DFT results

We ran r2SCAN+D3(BJ) on BaSrTi$_{2}$O$_{6}$ (BST50) in P4/mmm, No. 123 (-1% uniaxial deformation along [001]) and found that its volume is 12.2 Å³/atom. When fcc aluminum is calculated with DFT (r2SCAN), the volume is 15.9 Å³/atom. Experiment gives Al (Fm-3m) a volume of 16.41 Å³/atom (diffraction). When Sn$_{3}$CdS$_{2}$Se$_{2}$ in R$\bar{3}$m, No. 166 is calculated with PET-OMAD-S (machine-learned potential), the volume is 23.9 Å³/atom. We ran PET-OMat-S (machine-learned potential) on the tantalum aluminum carbide Ta$_{2}$Al$_{3}$C$_{4}$ in P6$_{3}$/mmc, No. 194 (at p = 10 GPa) and found that its volume is 10.8 Å³/atom. We ran rev-vdW-DF2 on BN (boron nitride) in Fmm2, No. 42 (-2% uniaxial deformation along [010]) and found that its volume is 8.8 Å³/atom. In the lab, unstrained BN (F-43m) shows a volume of 5.91 Å³/atom (diffraction). When t-zirconia (+1% uniaxial deformation along [110]) is calculated with PET-OMat-S (machine-learned potential), the volume is 11.6 Å³/atom. Measurements on unstrained ZrO2 (P42/nmc) find a volume of 11.16 Å³/atom (diffraction). When Cs2TiCl6 in Fm-3m (at 3 GPa) is calculated with DFT (PBEsol), the volume is 25.2 Å³/atom. In experiments on Cs2TiCl6 (Fm-3m) at ambient pressure, the volume is 29.64 Å³/atom (diffraction). When the tantalum iridium oxide TaIrO$_{4}$ in Cmmm, No. 65 is calculated with CHGNet 0.3.0 (machine-learned potential), the volume is 11.6 Å³/atom. When AsTe in Fm$\bar{3}$m, No. 225 is calculated with DFT (PBEsol), the volume is 25.0 Å³/atom. We ran MACE-MPA-0 (machine-learned potential) on WO$_{3}$ (tungsten trioxide) in Cmcm, No. 63 (+2.4% uniaxial deformation along [001]) and found that its volume is 14.7 Å³/atom. Measurements on unstrained WO3 (P21/c) find a volume of 13.22 Å³/atom (diffraction). When the magnesium zinc oxide Mg$_{3}$ZnO$_{4}$ in P4/mmm, No. 123 (at p = 10 GPa) is calculated with PBE+D3, the volume is 9.0 Å³/atom. We ran PET-OMAD-S (machine-learned potential) on Pb$_{2}$STe in P4/mmm, No. 123 and found that its volume is 30.0 Å³/atom. We ran DFT (r2SCAN) on the scandium aluminum oxide ScAl$_{3}$O$_{6}$ in R3, No. 146 (+2.4% uniaxial deformation along [0001]) and found that its volume is 9.3 Å³/atom. When Mo$_{2}$S$_{3}$Se in P2$_{1}$/m, No. 11 is calculated with PET-OMat-S+D3(BJ) (machine-learned potential), the volume is 18.1 Å³/atom. When the tin tungsten oxide SnWO$_{5}$ in Pmc2$_{1}$, No. 26 (+2% (100) biaxial strain) is calculated with DFT (PBEsol), the volume is 17.2 Å³/atom. When cubic GeTe in Fm-3m is calculated with DFT (PBE), the volume is 27.4 Å³/atom. In experiments on it, the volume is 26.81 Å³/atom (diffraction). When the hafnium tungsten vanadium oxide HfWV$_{2}$O$_{8}$ in Cmm2, No. 35 is calculated with PET-OMat-S (machine-learned potential), the volume is 11.7 Å³/atom. When Ba4CaZr5O15 in Cmmm (-2% uniaxial strain along [001]) is calculated with PET-OMat-S (machine-learned potential), the volume is 14.8 Å³/atom. When NaCl-type cupric oxide is calculated with PBE+D3(BJ), the volume is 9.3 Å³/atom. In the lab, CuO (C2/c) shows a volume of 10.13 Å³/atom (diffraction). We ran DFT (PBE) on TiWMoHfO$_{8}$ in Pmmm, No. 47 (-2% (100) biaxial strain) and found that its volume is 11.6 Å³/atom. When ScPb2TaO6 in Pmm2 is calculated with DFT (PBEsol), the volume is 13.6 Å³/atom. When Au$_{2}$GeS$_{3}$ in Imm2, No. 44 is calculated with DFT (r2SCAN) (remark: doubtful: it relaxed to a cell whose proportions differ from the given one's by over 8%), the volume is 23.1 Å³/atom. We ran DFT (PBEsol) on intermetallic CdZnSn in P$\bar{6}$m2, No. 187 (at p = 8 GPa) and found that its volume is 19.2 Å³/atom. We ran DFT (PBEsol) on the bismuth indium sulfide BiInS$_{3}$ in R3c, No. 161 and found that its volume is 24.5 Å³/atom.